Simulation summary

According to GGA-PBEsol, CoMoRuW (Pmmm) (constrained to the NbMoRuCo lattice) has a net magnetic moment μ of 0.00 Bohr magnetons per atom.
According to MACE-MPA-0 (machine-learned potential), O4TiZr (P-4m2) has an atomic volume of 11.1 Å3/atom.
At the r2SCAN meta-GGA level, GaInO6Sc2 (R3) shows a hole eff. mass (directional harmonic avg.) of 1.453 m₀.
At the DFT-LDA level, PbGe2SnTe5 (P3m1) shows a density of states N(E) averaged over approximately EF ± 0.2 eV of 0.509 states/eV per atom.
According to revPBE, Al2PbTe4 (I422) has an atomic volume of 34.2 Å3/atom.
At the DFT-LDA level, CoInMnNb (F-43m) shows a theoretical band gap of 0.00 eV.
According to GGA-PBEsol, Ru2Pt (C2/m) has a density of states N(E) averaged over approximately EF ± 0.2 eV of 0.942 states/eV per atom.
According to PET-OMAD-S (machine-learned potential), Mg6S3Se2Te (Cm) has a bulk elastic modulus of 48 GPa.
According to PET-MAD-S 1.6 (machine-learned potential), Cd2SeTe (P3m1) ((0001) plane strained biaxially by +3%, remaining dimensions unchanged) (remark: without LO-TO splitting) has a top zone-centre optical mode of 157 cm⁻¹.
At the PW91 level, MgP2Ru (R3m) (external pressure of 2 GPa) shows a theoretical band gap of 0.00 eV.
At the PET-MAD-S 1.6+D3(BJ) (machine-learned potential) level, Cd4Pb2S5Te (P3m1) shows a ΔEf of -0.65 eV per atom.
According to GGA-PBEsol, Ge2HfO6Ti (I4mm) (external pressure of 6 GPa) has an atomic volume of 12.1 Å3/atom.
According to GGA-PBE, GeN8Si3Sn2 (Pm) (remark: doubtful) has a ΔEf of -0.32 eV per atom.
At the GGA-PBE level, O6Pb2SnTi (Imm2) shows an atomic volume of 13.6 Å3/atom.
According to PET-OMat-S (machine-learned potential), CsP2Re2 (I4/mmm) has an atomic volume of 23.2 Å3/atom.
At the GGA-PBEsol level, Si4TaTi3 (Pmmm) (uniaxial strain ∥ [001]: +2%) shows an atomic volume of 14.5 Å3/atom.
According to revTPSS, Ba2CaOsO6 (Fm-3m) (remark: not the ground state) has a density of states N(E) averaged over approximately EF ± 0.2 eV of 0.457 states/eV per atom, a near-EF spin polarization of 84.46 % and a maximum site-projected spin moment of 1.283 Bohr magnetons.
At the GGA-PBEsol level, ClRb (Pm-3m) (uniaxial strain ∥ [110]: +1.2%) shows an atomic volume of 29.5 Å3/atom. In the lab, unstrained ClRb (Fm-3m) shows a volume of 35.63 Å³/atom (diffraction).
According to DFT-LDA, As2Ga2InSb (Imm2) (under biaxial strain of +1% in the (001) plane) has an elastic strain energy of 1.462 meV per atom and an average in-plane stress (tensile positive) of 0.906 GPa.
At the GGA-PBEsol level, Ge3TiO8 (Immm) (remark: doubtful) shows a me* of 1.18 m₀.
According to r2SCAN meta-GGA, Ba2F9FeGa (P21) has a net magnetic moment μ of 0.31 Bohr magnetons per atom.
At the GLLB-SC level, O6Pb2TiZr (P4mm) (uniaxial strain ∥ [110]: -3%) shows a theoretical band gap of 3.17 eV.
According to revPBE, anatase O2Ti (+2% uniaxial deformation along [001], cell otherwise fixed) has a lowest optical-branch frequency at the BZ center (negative for an imaginary mode) of 75.38 cm⁻¹.
According to MACE-MPA-0 (machine-learned potential), C5Ta3TiV (I4mm) has a Hill shear modulus of 214.3 GPa, a VRH-averaged elastic modulus E of 528.8 GPa, an elastic tensor component C11 of 610.7 GPa, an elastic tensor component C12 of 241.9 GPa, an elastic tensor component C13 of 146.4 GPa and an elastic tensor component C33 of 690.9 GPa.